crystal; space group; system; measured; method; result
GeAsSe; Pnna, no. 52; -; -; HSE06, with r2SCAN's spin-orbit correction; calculated absorber band gap in the cell 2.25 eV
uranium molybdenum oxide (UMoO5); Pcca, no. 54; -; -; the RPA on the spins' coupling (on r2SCAN+U's orbitals); FM stabilisation energy in the random-phase approximation (RPA) -3 meV per magnetic atom
chromium boride (Cr3B4); Immm, no. 71; -; density = 5.76 g/cm³ (theoretical density); GGA-PBEsol; "mass per unit volume 6.08 g/cm^3; E_hull (compound itself excluded from the hull) 20 meV per atom; N(EF) 0.66 per eV per atom"
MgHgSeS; R3m, no. 160; -; -; r2SCAN+rVV10; formation energy from the elements -0.88 eV per atom
arsenopyrite-type RuSbTe; P21/c; -; band gap = 0.5 eV; G0W0 with spin-orbit coupling; calculated energy band gap 0.92 eV
CaSeO4; Pnma, no. 62; -; -; r²SCAN; volume per atom 15.4 Å³/atom
Mn2Pd7Sn3; I4/mmm; (101) surface; -; r²SCAN; specific surface energy 1.23 J/m2
Rb2NaInF6; Fm-3m; -; -; r²SCAN; calculated energy band gap 6.46 eV
omeiite (OsAs2); -; -; -; derived from DFT (r2SCAN); starting DFT (r2SCAN) gap for G0W0 0.82 eV
bismuth iron oxide (Bi3FeO6); Cmc21, no. 36; -; -; r²SCAN; formation energy from the elements -1.32 eV per atom
nickel zinc silicide (Ni2ZnSi2); P-3m1, no. 164; -; -; r²SCAN; formation energy from the elements -0.37 eV per atom
Sr5(BO3)3Cl; C2221; -; volume = 14.64 Å³/atom (diffraction); PBE0; volume per atom 14.7 Å³/atom
Ga2TeS2; I41md, no. 109; -; -; r2SCAN+rVV10; net magnetic moment μ 0.00 Bohr magnetons per atom
intermetallic HfFeAl5; P4/mmm, no. 123; -; -; r²SCAN; net magnetic moment μ 0.00 Bohr magnetons per atom
AgBiP2S6; P-1; -; -; r2SCAN+rVV10; "mass per unit volume 4.33 g/cm^3; E_hull (compound itself excluded from the hull) -11 meV per atom; cohesive energy 3.48 eV per atom"
lanthanum rhodium germanide (LaRhGe); Pnma, no. 62; -; -; r²SCAN; "G-modulus 50 GPa; elastic modulus (E) 128 GPa"
Mg2GeO4; Fd-3m, no. 227; -; -; AFQMC on cohesion (against r2SCAN); change in cohesive energy on going from DFT to auxiliary-field QMC 0.02 eV per atom
intermetallic BaCaSn; Pnma, no. 62; -; -; r2SCAN+rVV10; formation energy from the elements -0.84 eV per atom
Y2Si2O7; Fd-3m, no. 227; -; -; HSE06; formation energy from the elements -3.21 eV per atom
EuPdH3; Pm-3m; -; -; r²SCAN; formation energy from the elements -0.59 eV per atom
gallium aluminum telluride (Ga2AlTe3); C2/m, no. 12; -; -; r2SCAN+rVV10; "G-modulus 14 GPa; elastic modulus (E) 34 GPa"
sodium silver fluoride (Na2AgF4); P21/c, no. 14; (0 1 0) face; -; r²SCAN; specific surface energy 0.34 J/m2
zirconium tantalum nitride (ZrTaN3); Ibca, no. 73; -; -; r²SCAN; net magnetic moment μ 0.00 Bohr magnetons per atom
PaCl5; C2/c; -; -; optB86b-vdW; calculated energy band gap 2.35 eV
BaZn(CO3)2; R-3, no. 148; -; -; r2SCAN+rVV10, harmonic; "minimum optical phonon frequency at q = 0 (r2SCAN, imaginary given as negative) -56 1/cm; largest vibrational wavenumber at the Brillouin-zone centre (r2SCAN, LO shift omitted) 1418 1/cm; softest cell-doubling zone-boundary phonon in r2SCAN (imaginary frequencies given as negative) -43 1/cm; r2SCAN imaginary soft-mode frequency (most negative value, 0 if none) -56 1/cm; maximum phonon frequency (r2SCAN) 1557 1/cm"
intermetallic Fe15Co; Pm-3m, no. 221; -; -; r²SCAN; calculated energy band gap 0.00 eV
iron boride (FeB2); Pnma, no. 62; -; -; GGA-PBEsol; "mass per unit volume 6.10 g/cm^3; E_hull (compound itself excluded from the hull) -68 meV per atom"
Mg4TeSe2S; P-4m2; (114) surface; -; r²SCAN; specific surface energy 0.49 J/m2
KNaSO4; P3m1, no. 156; -; -; the RPA on formation and cohesion (on r2SCAN's orbitals); formation energy from exact exchange plus RPA correlation (EXX+RPA) -2.01 eV per atom
cobalt pentlandite (Co9S8); -; -; density = 5.321 g/cm³ (pycnometry), cohesive energy = 4.23 eV per atom; r²SCAN; "mass per unit volume 5.69 g/cm^3; cohesive energy 4.32 eV per atom; N(EF) 0.298 per eV per atom"
intermetallic Tm2IrGa3; P63/mmc, no. 194; -; -; r²SCAN; "G-modulus 60 GPa; elastic modulus (E) 150.5 GPa"
barium scandium sulfide (Ba3Sc2S6); I4/mmm, no. 139; -; -; diffusion Monte Carlo on cohesion (with LDA's fixed nodes); DMC cohesive energy 5.15 eV per atom